DFT results

arsenopyrite-type RuSbTe in P21/c by HSE06 → calculated band gap 1.07 eV [observed: band gap = 0.5 eV]
Mo3Re2C in No. 213 by r²SCAN → bulk modulus 327 GPa
Sc3Hf2N4 in No. 164 by r²SCAN → ratio of the second-greatest to the greatest of the three principal plasma energies 1, share of sunlight that a flat surface absorbs 41 %, transmittance of daylight through a film 10 nm thick 52 %, plasmonic quality −ε1/ε2 at 633 nm 0.76, reflectance at 633 nm 64 %, contrast of the reflectance between polarisations at 633 nm 0 points
BiInTeO6 in P-31c by r²SCAN → shear modulus 62 GPa, Young's modulus 162 GPa
SmScSi in No. 139 by Meep, on r²SCAN → wire-grid extinction ratio at 365 nm 22.1 dB, wire-grid transmittance at 365 nm 65 %
cobalt dioxide in No. 12 by r²SCAN+U → volume 10.5 Å³ per atom [observed: CoO2 (Cm): volume = 10.12 Å³/atom (diffraction)]
double perovskite Sr2LaBiO6 by r²SCAN → density 6.47 g/cm³, energy above competing phases -16 meV/atom, cohesive energy 5.28 eV/atom
beta-tin tetraborate by a photodiode's simulation (drift-diffusion, with HSE06's gap and AMSET on r²SCAN's bands) → bandwidth-efficiency product 0.00 GHz, quantum efficiency at 580 nm 0.00 %
Ac3SnSe2 in No. 15 by r²SCAN+rVV10 → redness a* less yellowness b* 0.8
Pd3S2 in No. 155 by Meep, on r²SCAN → wire-grid extinction ratio at 248 nm 17.1 dB, wire-grid transmittance at 248 nm 49 %
Ag2InGaO4 in No. 164 by HSE06 → lattice thermal conductivity along a at 300 K by the Boltzmann equation in HSE06 10.10 W/(m K), lattice thermal conductivity along b at 300 K by the Boltzmann equation in HSE06 10.10 W/(m K), lattice thermal conductivity along c at 300 K by the Boltzmann equation in HSE06 16.43 W/(m K), free path beyond which half of the heat is carried at 300 K by the Boltzmann equation in HSE06 40.7 nm, mean lattice thermal conductivity with one isotope of each element at 300 K by the Boltzmann equation in HSE06 12.30 W/(m K), share of the heat-carrying phonons' scattering that is by four-phonon collisions at 300 K by the Boltzmann equation in HSE06 14.0 %
As2Te2Se in No. 166 by G0W0 with spin-orbit coupling → calculated band gap 0.53 eV [observed: As2Te2Se (amorphous): optical gap = 0.89 eV (optical absorption edge)]